We ran optB88-vdW on tetragonal LaLiOS (space group P4/nmm, no. 129) and found that its calculated minimum direct band gap is 3.240 eV.
When tetragonal GeNiSr (space group P4/nmm, no. 129) is calculated with HSE (remark: doubtful: it includes the strain energy of another functional's geometry), the E_form is -0.4 eV atom⁻¹.
When tetragonal AuNi2Zn (space group I-4m2, no. 119) (lattice parameters set to AuCu2Zn values) is calculated with GGA-PBEsol, the lowest optical-branch frequency at the BZ center (negative for an imaginary mode) is 107.5 1/cm.
When trigonal C2In2V3Zr (space group P3m1, no. 156) is calculated with GGA-PBEsol, the C33 is 263.1 GPa, the C44 is 101.0 GPa, the Hill-averaged Poisson ratio is 0.241, the aggregate compressional wave velocity VP is 6.077 km s⁻¹, the S-wave velocity of the polycrystalline material is 3.548 km s⁻¹ and the ΘD (elastic) is 484.2 K.
When rhombohedral CdCl6KRbSn (space group R3, no. 146) is calculated with HSE, the average volume per atom is 30 A^3/atom.
We ran r²SCAN on trigonal ordered In1.5Ga0.5BAs3 (space group P3m1, no. 156) and found that its lowest optical-branch frequency at the BZ center (negative for an imaginary mode) is 31.82 1/cm.
We ran HLE16 on Mn3ZnS2Te2 (space group Pm) (+1.2% shear strain between [001] and [010]) and found that its largest local spin magnetic moment μ_spin is 4.574 μB.
We ran PBEsol+DMFT on hexagonal InNi3Sn2 (space group P6/mmm, no. 191) and found that its calculated Eg is 0.0 eV.
We ran GGA-PBEsol on LiAg2NbSeS3 (space group Cm) and found that its low-frequency dielectric constant is 5.
We ran r²SCAN on tetragonal GaHf3Ru2 (space group P4/mmm, no. 123) and found that its unit-cell edge length a is 3.257 Å, its density is 12.91 g/cm^3, its avg. NN distance rNN is 2.797 Å and its average bond length from Hf to its 14 closest atoms is 3.010 Å.
When trigonal Cd2MgSe6Zn3 (space group P3m1, no. 156) is calculated with mBJ, the effective mass of electrons is 0.20 m_e.
We ran r²SCAN on rock-salt InSe ((001) in-plane biaxial strain of +2.25%) (remark: doubtful: the k-mesh, or the interpolation on it, may be too coarse; without LO-TO splitting) and found that its highest-frequency Γ mode without LO–TO splitting is 128 1/cm. When unstrained InSe (gamma (layered), R3m) is measured, the highest zone-centre phonon is 227 cm⁻¹ (Raman).